Computed values

1. trigonal Sc2C (P-3m1, no. 164): RPBE//rev-vdW-DF2 (remark: only collinear orders in a small cell were searched) net magnetisation per formula unit 0.26 Bohr magnetons, max. atomic moment 0.13 Bohr magnetons
2. hexagonal RuBr3 (P63/mcm, no. 193): r2SCAN+rVV10//rev-vdW-DF2 (remark: has imaginary modes; open d shells are described poorly without a U; only collinear orders in a small cell were searched) net magnetisation per formula unit 0.25 Bohr magnetons, max. atomic moment 0.16 Bohr magnetons [expt.: RuBr3 (BiI3-type honeycomb, R-3): ordered moment = 0.74 μB (for Ru, 3 K, neutron powder diffraction)]
3. monoclinic VCl2 (C2/m, no. 12): rev-vdW-DF2 (remark: open d shells are described poorly without a U; only collinear orders in a small cell were searched) net magnetisation per formula unit 0.00 Bohr magnetons, max. atomic moment 2.50 Bohr magnetons
4. orthorhombic Co3B (Pnma, no. 62): rev-vdW-DF2 (remark: only collinear orders in a small cell were searched) net magnetisation per formula unit 3.44 Bohr magnetons, max. atomic moment 1.19 Bohr magnetons [expt.: ordered moment = 1.116 μB (for Co, saturation magnetization)]
5. monoclinic VF4 (P21/c, no. 14): optB88-vdW//rev-vdW-DF2 (remark: has imaginary modes; open d shells are described poorly without a U; only collinear orders in a small cell were searched) net magnetisation per formula unit 0.00 Bohr magnetons, max. atomic moment 0.89 Bohr magnetons
6. CdI2-type VI2 (P-3m1, no. 164): rev-vdW-DF2 (remark: open d shells are described poorly without a U; only collinear orders in a small cell were searched) net magnetisation per formula unit 3 Bohr magnetons, max. atomic moment 2.80 Bohr magnetons
7. tetragonal Co2B (I4/mcm, no. 140): rev-vdW-DF2 (remark: only collinear orders in a small cell were searched) net magnetisation per formula unit 1.92 Bohr magnetons, max. atomic moment 0.98 Bohr magnetons [expt.: ordered moment = 0.8 μB (tetragonal CuAl2-type, for Co)]
8. cubic TiF2 (Fm-3m, no. 225): RPBE//rev-vdW-DF2 (remark: open d shells are described poorly without a U; only collinear orders in a small cell were searched) net magnetisation per formula unit 2 Bohr magnetons, max. atomic moment 1.83 Bohr magnetons
9. hcp Co (P63/mmc, no. 194): optB88-vdW//rev-vdW-DF2 (remark: only collinear orders in a small cell were searched) net magnetisation per formula unit 1.57 Bohr magnetons, max. atomic moment 1.57 Bohr magnetons [expt.: ordered moment = 1.71 μB (powder, for Co)]
10. tetragonal Ti3Si (P42/n, no. 86): r2SCAN+rVV10//rev-vdW-DF2 (remark: only collinear orders in a small cell were searched) net magnetisation per formula unit 0.00 Bohr magnetons, max. atomic moment 0.66 Bohr magnetons
11. τ-Co23B6: optB88-vdW//rev-vdW-DF2 (remark: a lower electronic state may exist; only collinear orders in a small cell were searched) net magnetisation per formula unit 27.71 Bohr magnetons, max. atomic moment 1.89 Bohr magnetons
12. hexagonal ZrCl3 (P63/mcm, no. 193): RPBE//rev-vdW-DF2 (remark: has imaginary modes; open d shells are described poorly without a U; only collinear orders in a small cell were searched) net magnetisation per formula unit 0.16 Bohr magnetons, max. atomic moment 0.13 Bohr magnetons